Simulation summary

Crystal  Space group  System  Method  Remark  Result  lab value
B8 BaO  -  -  PBEsol  -  modulus of rigidity (Hill average) 30.69 GPa; isotropic Young's modulus in the Voigt–Reuss–Hill (VRH) scheme 81.22 GPa; second-order elastic constant C$_{11}$ 116.2 GPa; second-order elastic constant C$_{12}$ 66.80 GPa; second-order elastic constant C$_{13}$ 38.42 GPa  BaO (Fm-3m): shear modulus = 36.7 GPa
Co3Ni2Si5  C2/m  -  MACE-MPA-0 (machine-learned potential)  -  modulus of rigidity (Hill average) 31.62 GPa; isotropic Young's modulus in the Voigt–Reuss–Hill (VRH) scheme 90.54 GPa; Poisson's ratio (Voigt–Reuss–Hill average) 0.432; polycrystalline longitudinal sound velocity 6.246 km s⁻¹; transverse wave speed c$_T$ in a polycrystalline solid 2.166 km s⁻¹; θ$_D$ from the mean sound velocity 332.6 K  -
mercury lead zinc telluride (HgPbZn$_2$Te$_4$)  C2/m, monoclinic  -  PET-OMAD-S (machine-learned potential)  -  modulus of rigidity (Hill average) 18.34 GPa; isotropic Young's modulus in the Voigt–Reuss–Hill (VRH) scheme 49.32 GPa; Poisson's ratio (Voigt–Reuss–Hill average) 0.345; polycrystalline longitudinal sound velocity 3.046 km s⁻¹; transverse wave speed c$_T$ in a polycrystalline solid 1.483 km s⁻¹; θ$_D$ from the mean sound velocity 167.2 K  -
beryllium manganese oxide (BeMnO$_2$)  I-42d, tetragonal  -  PBEsol  not the ground state  modulus of rigidity (Hill average) 63.02 GPa; isotropic Young's modulus in the Voigt–Reuss–Hill (VRH) scheme 167.8 GPa; second-order elastic constant C$_{11}$ 253.6 GPa; second-order elastic constant C$_{12}$ 137.9 GPa; second-order elastic constant C$_{13}$ 141.9 GPa; second-order elastic constant C$_{33}$ 174.1 GPa  -
intermetallic MgHfPtZn  P-42m, tetragonal  -  PET-OMat-S (machine-learned potential)  -  modulus of rigidity (Hill average) 42.83 GPa; isotropic Young's modulus in the Voigt–Reuss–Hill (VRH) scheme 114.7 GPa; maximum zone-centre phonon frequency ω$_{max}$ of the modelled cell 278.9 cm⁻¹; E − E(F-43m ordering) 26.50 meV/atom; Poisson's ratio (Voigt–Reuss–Hill average) 0.339; polycrystalline longitudinal sound velocity 3.978 km s⁻¹  -
CdInSbSe  R3m, rhombohedral  -  SevenNet-l3i5 (machine-learned potential)  -  modulus of rigidity (Hill average) 12.86 GPa; isotropic Young's modulus in the Voigt–Reuss–Hill (VRH) scheme 34.91 GPa; second-order elastic constant C$_{11}$ 59.64 GPa; second-order elastic constant C$_{12}$ 32.76 GPa; second-order elastic constant C$_{13}$ 29.25 GPa; second-order elastic constant C$_{33}$ 64.63 GPa  -
Sr3SnS  Pm-3m  -  vdW-DF2  -  modulus of rigidity (Hill average) 19.16 GPa; isotropic Young's modulus in the Voigt–Reuss–Hill (VRH) scheme 47.25 GPa; second-order elastic constant C$_{11}$ 74.08 GPa; second-order elastic constant C$_{12}$ 7.20 GPa; second-order elastic constant C$_{44}$ 12.96 GPa; Poisson's ratio (Voigt–Reuss–Hill average) 0.233  -
C$_4$H$_4$I$_2$HgN$_2$  C2/c, monoclinic  -  r2SCAN+D3(BJ)  -  modulus of rigidity (Hill average) 4.23 GPa; isotropic Young's modulus in the Voigt–Reuss–Hill (VRH) scheme 11.00 GPa; Poisson's ratio (Voigt–Reuss–Hill average) 0.301; polycrystalline longitudinal sound velocity 1.912 km s⁻¹; transverse wave speed c$_T$ in a polycrystalline solid 1.019 km s⁻¹  -
lutetium gallium oxide (Lu$_3$GaO)  Pm-3m, cubic  -  MACE-MPA-0 (machine-learned potential)  -  modulus of rigidity (Hill average) 38.31 GPa; isotropic Young's modulus in the Voigt–Reuss–Hill (VRH) scheme 100.5 GPa; second-order elastic constant C$_{11}$ 144.8 GPa; second-order elastic constant C$_{12}$ 61.30 GPa; second-order elastic constant C$_{44}$ 36.17 GPa; Poisson's ratio (Voigt–Reuss–Hill average) 0.312  -
ordered YSc$_{0.5}$Ga$_{0.5}$N$_2$  Cmmm, orthorhombic  on the lattice of Y2ScInN4  PET-OMAD-S (machine-learned potential)  -  modulus of rigidity (Hill average) 74.38 GPa; isotropic Young's modulus in the Voigt–Reuss–Hill (VRH) scheme 189.6 GPa; Poisson's ratio (Voigt–Reuss–Hill average) 0.275; polycrystalline longitudinal sound velocity 6.598 km s⁻¹; transverse wave speed c$_T$ in a polycrystalline solid 3.678 km s⁻¹; θ$_D$ from the mean sound velocity 516.5 K  -
intermetallic MnFe$_2$PtNi$_2$  Pmmm, orthorhombic  -  SevenNet-l3i5 (machine-learned potential)  doubtful: it relaxed to a cell whose proportions differ from the given one's by over 8%  modulus of rigidity (Hill average) 58.73 GPa; isotropic Young's modulus in the Voigt–Reuss–Hill (VRH) scheme 161.8 GPa; Poisson's ratio (Voigt–Reuss–Hill average) 0.377; polycrystalline longitudinal sound velocity 5.287 km s⁻¹; transverse wave speed c$_T$ in a polycrystalline solid 2.347 km s⁻¹; θ$_D$ from the mean sound velocity 340.4 K  -
Sc4ZrS  C2/c  -  MACE-MPA-0 (machine-learned potential)  -  modulus of rigidity (Hill average) 29.62 GPa; isotropic Young's modulus in the Voigt–Reuss–Hill (VRH) scheme 77.10 GPa; Poisson's ratio (Voigt–Reuss–Hill average) 0.301; polycrystalline longitudinal sound velocity 5.351 km s⁻¹; transverse wave speed c$_T$ in a polycrystalline solid 2.854 km s⁻¹; θ$_D$ from the mean sound velocity 333.5 K  -
strontium gallium arsenide (SrGa$_2$As$_2$)  P6$_3$/mmc, hexagonal  -  r2SCAN  -  modulus of rigidity (Hill average) 40.33 GPa; isotropic Young's modulus in the Voigt–Reuss–Hill (VRH) scheme 98.17 GPa; second-order elastic constant C$_{11}$ 109.9 GPa; second-order elastic constant C$_{12}$ 34.32 GPa; second-order elastic constant C$_{13}$ 29.85 GPa; second-order elastic constant C$_{33}$ 112.8 GPa  -
Pb$_5$SnS$_5$Se  P3m1, trigonal  -  MACE-MPA-0 (machine-learned potential)  -  modulus of rigidity (Hill average) 22.28 GPa; isotropic Young's modulus in the Voigt–Reuss–Hill (VRH) scheme 57.65 GPa; second-order elastic constant C$_{11}$ 76.56 GPa; second-order elastic constant C$_{12}$ 28.37 GPa; second-order elastic constant C$_{13}$ 36.54 GPa; second-order elastic constant C$_{33}$ 63.12 GPa  -
ordered Hf$_{0.5}$Ti$_{0.5}$PdGe$_2$  P4mm, tetragonal  on the lattice of HfTiNi2Ge4  MACE-MPA-0 (machine-learned potential)  -  modulus of rigidity (Hill average) 73.40 GPa; isotropic Young's modulus in the Voigt–Reuss–Hill (VRH) scheme 194.9 GPa; second-order elastic constant C$_{11}$ 255.1 GPa; second-order elastic constant C$_{12}$ 184.2 GPa; second-order elastic constant C$_{13}$ 143.0 GPa; second-order elastic constant C$_{33}$ 249.0 GPa  -
intermetallic HfCr$_4$Zn$_3$  P4/mmm, tetragonal  -  PET-OMat-S (machine-learned potential)  not the ground state  modulus of rigidity (Hill average) 53.55 GPa; isotropic Young's modulus in the Voigt–Reuss–Hill (VRH) scheme 135.9 GPa; second-order elastic constant C$_{11}$ 139.1 GPa; second-order elastic constant C$_{12}$ 83.16 GPa; second-order elastic constant C$_{13}$ 74.71 GPa; second-order elastic constant C$_{33}$ 140.2 GPa  -
TlVS$_2$O$_8$  C2/m, monoclinic  -  PET-OMat-S (machine-learned potential)  -  modulus of rigidity (Hill average) 17.57 GPa; isotropic Young's modulus in the Voigt–Reuss–Hill (VRH) scheme 45.05 GPa; Poisson's ratio (Voigt–Reuss–Hill average) 0.282; polycrystalline longitudinal sound velocity 3.802 km s⁻¹; transverse wave speed c$_T$ in a polycrystalline solid 2.095 km s⁻¹; θ$_D$ from the mean sound velocity 279.0 K  -
Sc2Mn4SiGeC2  Amm2  -  PET-OMat-S (machine-learned potential)  -  modulus of rigidity (Hill average) 60.70 GPa; isotropic Young's modulus in the Voigt–Reuss–Hill (VRH) scheme 159.6 GPa; Poisson's ratio (Voigt–Reuss–Hill average) 0.315; polycrystalline longitudinal sound velocity 6.360 km s⁻¹; transverse wave speed c$_T$ in a polycrystalline solid 3.307 km s⁻¹; θ$_D$ from the mean sound velocity 468.6 K  -
Na$_2$GaBO$_4$  I-4, tetragonal  -  SevenNet-l3i5 (machine-learned potential)  -  modulus of rigidity (Hill average) 46.64 GPa; isotropic Young's modulus in the Voigt–Reuss–Hill (VRH) scheme 120.7 GPa; second-order elastic constant C$_{11}$ 202.3 GPa; second-order elastic constant C$_{12}$ 46.76 GPa; second-order elastic constant C$_{13}$ 81.25 GPa; second-order elastic constant C$_{33}$ 96.92 GPa  -
YCu  Cmcm  -  MACE-MPA-0 (machine-learned potential)  -  modulus of rigidity (Hill average) 21.05 GPa; isotropic Young's modulus in the Voigt–Reuss–Hill (VRH) scheme 56.60 GPa; Poisson's ratio (Voigt–Reuss–Hill average) 0.344; polycrystalline longitudinal sound velocity 3.919 km s⁻¹; transverse wave speed c$_T$ in a polycrystalline solid 1.909 km s⁻¹; θ$_D$ from the mean sound velocity 228.2 K  YCu (Pm-3m): Poisson's ratio = 0.3 (from measured elastic constants); YCu (Pnma): Debye temperature = 260 K (calorimetric, calorimetry 2-80 K)
RbPH  P1, triclinic  on the lattice of CsPH  PBEsol  -  modulus of rigidity (Hill average) 4.05 GPa; isotropic Young's modulus in the Voigt–Reuss–Hill (VRH) scheme 9.89 GPa; Poisson's ratio (Voigt–Reuss–Hill average) 0.220; polycrystalline longitudinal sound velocity 2.314 km s⁻¹; transverse wave speed c$_T$ in a polycrystalline solid 1.387 km s⁻¹  -
potassium platinum gold oxide (K$_5$PtAuO$_2$)  P4/mmm, tetragonal  -  r2SCAN  -  modulus of rigidity (Hill average) 13.53 GPa; isotropic Young's modulus in the Voigt–Reuss–Hill (VRH) scheme 34.54 GPa; second-order elastic constant C$_{11}$ 53.11 GPa; second-order elastic constant C$_{12}$ 6.10 GPa; second-order elastic constant C$_{13}$ 9.30 GPa; second-order elastic constant C$_{33}$ 81.16 GPa  -
BaSr2Zn3O6  C2  -  rigid-ion Morse (force field)  -  modulus of rigidity (Hill average) 27.32 GPa; isotropic Young's modulus in the Voigt–Reuss–Hill (VRH) scheme 73.52 GPa; Poisson's ratio (Voigt–Reuss–Hill average) 0.345; polycrystalline longitudinal sound velocity 4.685 km s⁻¹; transverse wave speed c$_T$ in a polycrystalline solid 2.277 km s⁻¹; θ$_D$ from the mean sound velocity 303.1 K  -
magnesium mercury zinc telluride (Mg$_2$Hg$_3$Zn$_2$Te$_7$)  R3m, rhombohedral  -  SevenNet-0+D3(BJ) (machine-learned potential)  -  modulus of rigidity (Hill average) 9.47 GPa; isotropic Young's modulus in the Voigt–Reuss–Hill (VRH) scheme 26.39 GPa; second-order elastic constant C$_{11}$ 55.22 GPa; second-order elastic constant C$_{12}$ 34.41 GPa; second-order elastic constant C$_{13}$ 32.17 GPa; second-order elastic constant C$_{33}$ 64.87 GPa  -
CaTl$_2$Se$_2$O$_8$  R-3m, rhombohedral  -  SevenNet-0 (machine-learned potential)  doubtful: the cell is unstable against strain in DFT  modulus of rigidity (Hill average) 2.93 GPa; isotropic Young's modulus in the Voigt–Reuss–Hill (VRH) scheme 8.21 GPa; second-order elastic constant C$_{11}$ 37.14 GPa; second-order elastic constant C$_{12}$ 29.88 GPa; second-order elastic constant C$_{13}$ 4.37 GPa; second-order elastic constant C$_{33}$ 10.05 GPa  -
intermetallic Fe$_3$Co$_2$Pt$_4$Ni$_3$  P2/m, monoclinic  -  EAM (force field)  -  modulus of rigidity (Hill average) 50.89 GPa; isotropic Young's modulus in the Voigt–Reuss–Hill (VRH) scheme 140.3 GPa; Poisson's ratio (Voigt–Reuss–Hill average) 0.378; polycrystalline longitudinal sound velocity 4.271 km s⁻¹; transverse wave speed c$_T$ in a polycrystalline solid 1.890 km s⁻¹; θ$_D$ from the mean sound velocity 276.9 K  -
CaZnAsI  R-3m, rhombohedral  -  MACE-MPA-0+D3(BJ) (machine-learned potential)  -  modulus of rigidity (Hill average) 16.18 GPa; isotropic Young's modulus in the Voigt–Reuss–Hill (VRH) scheme 40.23 GPa; second-order elastic constant C$_{11}$ 66.42 GPa; second-order elastic constant C$_{12}$ 20.38 GPa; second-order elastic constant C$_{13}$ 9.31 GPa; second-order elastic constant C$_{33}$ 37.14 GPa  -
lutetium niobium oxide (LuNbO$_4$)  P2/c, monoclinic  -  PBEsol  -  modulus of rigidity (Hill average) 68.50 GPa; isotropic Young's modulus in the Voigt–Reuss–Hill (VRH) scheme 180.4 GPa; Poisson's ratio (Voigt–Reuss–Hill average) 0.317; polycrystalline longitudinal sound velocity 5.695 km s⁻¹; transverse wave speed c$_T$ in a polycrystalline solid 2.950 km s⁻¹  -
Sc4SnAsTe2  P2/m  on the lattice of Sc4GeAsTe2  PET-OMat-S (machine-learned potential)  -  modulus of rigidity (Hill average) 38.13 GPa; isotropic Young's modulus in the Voigt–Reuss–Hill (VRH) scheme 98.60 GPa; Poisson's ratio (Voigt–Reuss–Hill average) 0.293; polycrystalline longitudinal sound velocity 4.819 km s⁻¹; transverse wave speed c$_T$ in a polycrystalline solid 2.608 km s⁻¹; θ$_D$ from the mean sound velocity 303.5 K  -
MnFePt4Ga2  P4/mmm  -  MACE-MPA-0 (machine-learned potential)  -  modulus of rigidity (Hill average) 56.86 GPa; isotropic Young's modulus in the Voigt–Reuss–Hill (VRH) scheme 154.6 GPa; second-order elastic constant C$_{11}$ 232.7 GPa; second-order elastic constant C$_{12}$ 155.7 GPa; second-order elastic constant C$_{13}$ 158.7 GPa; second-order elastic constant C$_{33}$ 243.3 GPa  -
C$_{10}$H$_8$BCl$_2$N$_2$  P-1, triclinic  -  PET-MAD-S 1.6+D3(BJ) (machine-learned potential)  -  modulus of rigidity (Hill average) 4.32 GPa; isotropic Young's modulus in the Voigt–Reuss–Hill (VRH) scheme 11.27 GPa; Poisson's ratio (Voigt–Reuss–Hill average) 0.306  -
indium selenide (InSe$_2$)  P1, triclinic  -  r2SCAN  -  modulus of rigidity (Hill average) 8.08 GPa; isotropic Young's modulus in the Voigt–Reuss–Hill (VRH) scheme 20.88 GPa; Poisson's ratio (Voigt–Reuss–Hill average) 0.293; polycrystalline longitudinal sound velocity 2.313 km s⁻¹; transverse wave speed c$_T$ in a polycrystalline solid 1.252 km s⁻¹  -